vanadium tungsten molybdenum selenide (VW$_{2}$MoSe$_{8}$) (space group P$\bar{6}$m2) / PBE+D3(BJ) / calculated density 8.061 g/cm3 / mean nearest-neighbor separation 2.520 angstrom / cell parameter a 3.283 angstrom / cell parameter along the c axis 25.31 angstrom / mean distance d$_{avg}$ of the 6 nearest atoms from the V site 2.478 angstrom
niobium tungsten germanide (Nb$_{2}$WGe$_{6}$) (space group C222) / DFT-PBE / calculated density 9.224 g/cm3 / mean nearest-neighbor separation 2.663 angstrom / cell parameter a 4.956 angstrom / unit-cell parameter b 8.641 angstrom / cell parameter along the c axis 6.772 angstrom / mean distance d$_{avg}$ of the 10 nearest atoms from the Nb site 2.797 angstrom
copper cadmium gallium oxide (CuCdGaO$_{3}$) (space group P3m1) / DFT-r2SCAN / calculated density 7.294 g/cm3 / mean nearest-neighbor separation 2.100 angstrom / cell parameter a 3.064 angstrom / cell parameter along the c axis 8.224 angstrom / mean distance d$_{avg}$ of the 6 nearest atoms from the Ga site 2.047 angstrom
hunchunite (PbAu$_{2}$), +1% biaxial strain in the (001) plane / DFT-PBEsol / calculated density 15.76 g/cm3 / mean nearest-neighbor separation 2.963 angstrom / shortest center-to-vertex distance in the Au coordination polyhedron 2.809 angstrom / distance from gold to the furthest atom in its first coordination sphere 2.839 angstrom / ε$_{⊥}$ (normal to the (001) plane) -1.183 %
Mn$_{5}$Co$_{4}$Pd intermetallic (space group P4/mmm) / DFT-PBEsol / calculated density 8.706 g/cm3 / mean nearest-neighbor separation 2.465 angstrom / cell parameter a 2.849 angstrom / cell parameter along the c axis 14.50 angstrom / mean distance d$_{avg}$ of the 8 nearest atoms from the Pd site 2.629 angstrom
CdZn3Te4 (space group Pm) / DFT-PBEsol / calculated density 5.810 g/cm3 / mean nearest-neighbor separation 2.642 angstrom / cell parameter a 7.154 angstrom / unit-cell parameter b 4.339 angstrom / cell parameter along the c axis 7.540 angstrom / ∠(a, c) of the conventional cell 90.03 degrees
SiSn (space group P3m1) / DFT-PBEsol / calculated density 4.563 g/cm3 / mean nearest-neighbor separation 2.516 angstrom / cell parameter a 4.202 angstrom / cell parameter along the c axis 10.48 angstrom / mean distance d$_{avg}$ of the 4 nearest atoms from the Sn site 2.689 angstrom
cubic CdTe / DFT-PBE / calculated density 5.474 g/cm3 / mean nearest-neighbor separation 2.870 angstrom / cell parameter a 6.629 angstrom / mean distance d$_{avg}$ of the 4 nearest atoms from the Cd site 2.870 angstrom [experiment: density 5.85 g/cm³ (300 K), a = 6.477 Å]
Mg$_{2}$SiO$_{4}$ (space group Pbam) / DFT-PBEsol / calculated density 3.777 g/cm3 / mean nearest-neighbor separation 1.869 angstrom / cell parameter a 5.005 angstrom / unit-cell parameter b 8.780 angstrom / cell parameter along the c axis 2.815 angstrom / mean distance d$_{avg}$ of the 5 nearest atoms from the Mg site 2.068 angstrom [experiment: Mg2SiO4 (Pnma): density 3.222 g/cm³ (300 K)]
wurtzite BP / DFT-PBE / calculated density 2.950 g/cm3 / mean nearest-neighbor separation 1.964 angstrom / cell parameter a 3.200 angstrom / cell parameter along the c axis 5.305 angstrom / mean distance d$_{avg}$ of the 4 nearest atoms from the B site 1.970 angstrom [experiment: BP (cubic, F-43m): density 2.97 g/cm³]
B2 MoW (space group Pm$\bar{3}$m), -0.75% biaxial strain in the (001) plane / DFT-PBE / calculated density 14.73 g/cm3 / mean nearest-neighbor separation 2.736 angstrom / shortest center-to-vertex distance in the W coordination polyhedron 2.736 angstrom / distance from tungsten to the furthest atom in its first coordination sphere 2.736 angstrom / ε$_{⊥}$ (normal to the (001) plane) 0.567 %
GeSc$_{2}$Se$_{2}$Te$_{2}$ (space group I$\bar{4}$m2) / DFT-r2SCAN / calculated density 5.135 g/cm3 / mean nearest-neighbor separation 2.797 angstrom / cell parameter a 5.670 angstrom / cell parameter along the c axis 11.58 angstrom / mean distance d$_{avg}$ of the 6 nearest atoms from the Sc site 2.824 angstrom
lutetium niobium oxide (LuNbO$_{4}$) (space group P2$_{1}$) / DFT-PBEsol / calculated density 7.992 g/cm3 / mean nearest-neighbor separation 2.012 angstrom / cell parameter a 5.113 angstrom / unit-cell parameter b 5.145 angstrom / ∠(a, c) of the conventional cell 98.95 degrees
SeBr$_{4}$ (space group P2$_{1}$2$_{1}$2$_{1}$) / PBE+D3(BJ) / calculated density 4.296 g/cm3 / mean nearest-neighbor separation 2.475 angstrom / cell parameter a 6.696 angstrom / unit-cell parameter b 7.431 angstrom / cell parameter along the c axis 12.39 angstrom / mean radius of the first coordination shell around the bromine site 2.506 angstrom [experiment: SeBr4 (phase not stated): density 4.029 g/cm³]
cesium thallium fluoride (CsTlF$_{2}$) (space group P4/mmm) / DFT-PBEsol / calculated density 6.556 g/cm3 / mean nearest-neighbor separation 2.868 angstrom / cell parameter a 4.071 angstrom / cell parameter along the c axis 5.736 angstrom / mean distance d$_{avg}$ of the 6 nearest atoms from the Tl site 2.875 angstrom
lanthanum vanadium oxide (LaVO$_{3}$) (space group R$\bar{3}$c) / DFT-r2SCAN / calculated density 6.581 g/cm3 / mean nearest-neighbor separation 2.077 angstrom / cell parameter a 5.569 angstrom / cell parameter along the c axis 13.41 angstrom / mean distance d$_{avg}$ of the 6 nearest atoms from the V site 1.993 angstrom